Calculated properties

cubic LaAlO3 (Pm-3m); r2SCAN; lattice constant a: 3.784 Å; density: 6.556 g/cm³; mean distance to the nearest neighbour: 2.049 Å; shortest distance from Al to another atom: 1.892 Å [observed: a = 3.79 Å (E2_1 (perovskite type), listed as cubic, diffraction); LaAlO3 (pseudocubic perovskite, R-3c): density 6.51 g/cm³ (single crystal, 298 K)]
Cu2SnP2Cl2 (Fmm2); PET-OMat-S (machine-learned potential) (remark: without LO-TO splitting); highest zone-center phonon: 433 cm-1
CoNi2Si6 (Immm), (001) biaxial strain, ε = +3%; PBEsol; volume: 13 Å³/atom
ordered AgCl0.25I0.75 (P3m1); PET-MAD-S 1.6+D3(BJ) (machine-learned potential); lowest optical phonon at the zone centre (negative if imaginary): 16.38 cm⁻¹
Si4GeSn3 (R3m); PBE; density of states within about 0.2 eV of the Fermi level: 0.176 states/eV per atom
InSb (P4/mmm); SCAN; density of states within about 0.2 eV of the Fermi level: 0.546 states/eV per atom
HfTi2Se5Te, two-dimensional crystal; rev-vdW-DF2; density of states within about 0.2 eV of the Fermi level: 0.284 states/eV per atom
ordered MnSe0.5Te0.5 (P-6m2); BLYP (remark: doubtful: it includes the strain energy of another functional's geometry); formation energy: -0.3 eV/atom
O1-LiTiS2; PBE; volume: 16 Å³/atom [observed: volume 16.03 Å³/atom (diffraction)]
ZrMoSi4 (P2), ε_[001] = +0.8%, uniaxial; LDA; density of states within about 0.4 eV of the Fermi level: 0.300 states/eV per atom; energy relative to the unstrained cell: 0.742 meV/atom; uniaxial stress, positive in tension: 2.150 GPa
ordered Cd0.25Zn0.75O (Amm2); vdW-DF2; electron effective mass: 0.09 m_e
ZrTi5N6 (C2/m); PBE; volume: 10 Å³/atom